Calculated properties

In$_3$GaN$_4$ [#6], -1% (001) biaxial strain; DFT-PBE; volume: 15 Å³ per atom
TiSiC2 [R3m]; PET-MAD-S 1.6+D3(BJ) (machine-learned potential); volume: 12 Å³ per atom
eta-AuSn4 [Ccce], -2.25% biaxial strain in the (001) plane; DFT-r2SCAN; volume: 25 Å³ per atom; vs observed: unstrained AuSn4 (Aea2): volume = 24.84 Å³/atom (diffraction)
BaNiSnTe4 [I-4], -0.75% biaxial strain in the (001) plane; DFT-PBE; volume: 32 Å³ per atom
antiperovskite Sc$_3$InB, at a pressure of 6 GPa; MS2; volume: 19 Å³ per atom; vs observed: Sc3InB (Pm-3m) at ambient pressure: volume = 18.96 Å³/atom (diffraction)
Zn5S3Te2 [C2], +3% uniaxial strain along [010]; Stillinger-Weber (force field); volume: 24 Å³ per atom
lanthanum dititanate pyrochlore, +2% (110) biaxial strain; DFT-PBEsol; volume: 13 Å³ per atom; vs observed: unstrained La2Ti2O7 (P21): volume = 12.65 Å³/atom (diffraction)
EuZnSiSe4 [Ama2], +1% biaxial strain in the (010) plane; PET-OMat-S (machine-learned potential); volume: 27 Å³ per atom
In$_3$GaTeSe$_3$ [#156]; PBE+D3(BJ); volume: 30 Å³ per atom
GeSb$_2$SeTe$_3$ [#160]; rev-vdW-DF2; volume: 30 Å³ per atom
CdZn$_3$Te$_4$ [#156], [0001] axis strained uniaxially by +1%; PBE+D4; volume: 30 Å³ per atom
Mg$_2$SSe [#156]; SevenNet-l3i5+D3(BJ) (machine-learned potential); volume: 24 Å³ per atom
CoSn$_3$ [#136]; DFT-PBE; volume: 23 Å³ per atom
w-aluminum nitride; vdW-DF-C09; volume: 11 Å³ per atom; vs observed: volume = 10.43 Å³/atom (diffraction)
Sn$_3$GeO$_8$ [#47]; MACE-MPA-0 (machine-learned potential); volume: 12 Å³ per atom
Sc$_3$BSn [#221]; DFT (LDA); volume: 19 Å³ per atom; vs observed: volume = 19.10 Å³/atom (diffraction)
NiMnSb [I-4m2]; DFT-PBEsol (remark: not the ground state); volume: 17 Å³ per atom; vs observed: NiMnSb (F-43m): volume = 17.16 Å³/atom (diffraction)
zinc-blende cadmium selenide [#216]; DFT-r2SCAN; volume: 29 Å³ per atom; vs observed: CdSe (P63mc): volume = 28.05 Å³/atom (diffraction)
TiTaCo2 [P4/mmm]; DFT-PBE; volume: 14 Å³ per atom
Co3Cu3Sn2 [R3m]; DFT (LDA); volume: 14 Å³ per atom
Sc2AuSn [F-43m]; DFT-PBEsol; volume: 20 Å³ per atom
Ga$_2$AlAs$_3$ [#119]; DFT-PBEsol; volume: 23 Å³ per atom
SmNiFeIn$_2$ [#119]; MACE-MPA-0 (machine-learned potential) (remark: doubtful: it relaxed to a cell whose proportions differ from the given one's by over 8%); volume: 21 Å³ per atom
HfZrNb2N4 [Pmm2], +2% biaxial strain in the (001) plane; DFT-PBEsol; volume: 11 Å³ per atom
Zr$_3$Si$_2$ [#127]; DFT-r2SCAN; volume: 19 Å³ per atom
SnSi$_2$Ge$_3$ [#9]; GFN1-xTB (tight binding); volume: 24 Å³ per atom
Ni$_4$AuCuSn$_2$ [#38]; DFT-r2SCAN; volume: 14 Å³ per atom
Ca2InTaO6 [P4/mmm]; DFT-PBE; volume: 14 Å³ per atom
Ge$_2$N$_2$O [#36], +1.5% (001) biaxial strain; DFT-PBE; volume: 15 Å³ per atom; vs observed: unstrained Ge2N2O (Cmc21): volume = 13.68 Å³/atom (diffraction)
hafnium titanate (HfTiO$_4$) [#125], geometry optimized from the Pban phase; MACE-MPA-0+D3(BJ) (machine-learned potential); volume: 10 Å³ per atom
mercury selenide (HgSe) [#154]; r²SCAN+rVV10; volume: 26 Å³ per atom; vs observed: HgSe (F-43m): volume = 28.07 Å³/atom (diffraction)
Hf2ZrTiO8 [I-42m], -2% uniaxial strain along [110]; DFT-r2SCAN; volume: 11 Å³ per atom